Calculated properties

Within SevenNet-0 (machine-learned potential), Al$_{4}$AgNi$_{2}$Co in #123 is found to have an elastic constant C$_{44}$ of 54.32 GPa, a ν$_{VRH}$ of 0.376, a polycrystalline longitudinal sound velocity of 5.565 km s⁻¹, a v$_{t}$ (polycrystal) of 2.485 km s⁻¹ and a θ$_{D}$ from elastic constants of 355.0 K.
SnGe$_{5}$P$_{6}$ in #8 (at 3 GPa) was studied in DFT (r2SCAN), where its calculated band gap equals 0.00 eV.
Within DFT (PBEsol), Cu$_{2}$MoWTa$_{4}$ in #38 is found to have a softest optical mode frequency at q = 0 (negative if unstable) of 99.41 cm^-1, an EPC constant λ of 0.466 and an electron mean free path at 300 K of 4.172 nm.
Within hybrid DFT (HSE06), BaSrLaHfO6 in Cm (remark: doubtful: a missing or small moment may come from starting with too little spin, or none) is found to have a calculated band gap of 0.00 eV.
Al$_{4}$GaP$_{5}$ in #82 was studied in PET-MAD-S 1.6 (machine-learned potential), where its K$_{0}$ equals 80 GPa.
Al$_{4}$TaSc in #216 was studied in SCAN, where its formation enthalpy equals -0.36 eV atom⁻¹.
GaInFeMn in #47 (-3% biaxial strain in the (010) plane, other dimensions held) was studied in LAK, where its calculated band gap equals 0.00 eV.
Within PET-OMat-S (machine-learned potential), Ga$_{2}$B$_{2}$N$_{2}$SbAs in #8 is found to have a mean atomic volume of 14.3 A^3/atom.
Nb$_{2}$Ta$_{2}$CN in #156 (-1% biaxial strain in the (11-20) plane) was studied in AM05, where its calculated band gap equals 0.00 eV.
K$_{4}$H$_{2}$ClBr in #10 was studied in PBEsol+D3, where its calculated band gap equals 3.69 eV.
Ga$_{2}$PtSr in #166 was studied in DFT (PBEsol), where its formation enthalpy equals -0.68 eV atom⁻¹.
Within DFT (PBEsol), LaSeO$_{3}$Cl in #11 is found to have a calculated band gap of 4.60 eV.
Ta$_{2}$CaBa$_{2}$O$_{8}$ in #166 was studied in WC (remark: doubtful), where its directionally averaged hole effective mass (harmonic mean) equals 2.622 m_0.
hexagonal close-packed Ti was studied in DFT-LDA, where its density of states N(E) averaged over approximately E$_{F}$ ± 0.2 eV equals 1.219 states/eV per atom and its Fermi-surface average of v$_{F}$ equals 2.558 10⁵ m/s.
thortveitite-type Y$_{2}$Si$_{2}$O$_{7}$ was studied in DFT (PBEsol), where its mean atomic volume equals 12.9 A^3/atom. Measurements on it find a volume of 12.92 Å³/atom (280 K, diffraction).
Al$_{9}$NbTi$_{2}$ in #69 was studied in DFT (PBEsol), where its θ$_{D}$ from elastic constants equals 669.5 K.